Calculated properties

[DFT-PBEsol] antifluorite Li2Te (space group Fm-3m), at 1.5 GPa: volume per atom = 21.3 Å3/atom; vs lab value: Li2Te (Fm-3m) at ambient pressure: volume = 22.93 Å³/atom (diffraction)
[vdW-DF-C09] rock-salt ScP (space group Fm-3m): volume per atom = 18.2 Å3/atom; vs lab value: volume = 18.74 Å³/atom (diffraction)
[revPBE] HfRuNiSi2 (space group I-4m2): volume per atom = 14.8 Å3/atom
[DFT (LDA)] HfTiB4 (space group Pmmm): volume per atom = 8.9 Å3/atom
[DFT (LDA)] RuMo (space group R-3m): volume per atom = 14.2 Å3/atom
[BLYP] RbO3Br (space group R3m) (remark: doubtful: it relaxed to a cell whose proportions differ from the given one's by over 8%): volume per atom = 20.6 Å3/atom
[DFT-PBE] hexagonal WC (space group P-6m2), +1.2% uniaxial strain along [0001]: volume per atom = 10.6 Å3/atom; vs lab value: unstrained WC (P-6m2): volume = 10.32 Å³/atom (diffraction)
[DFT-PBE] hexagonal-diamond Ge (space group P63/mmc), at 3 GPa: volume per atom = 22.9 Å3/atom; vs lab value: Ge (Fd-3m) at ambient pressure: volume = 22.63 Å³/atom (298 K, diffraction)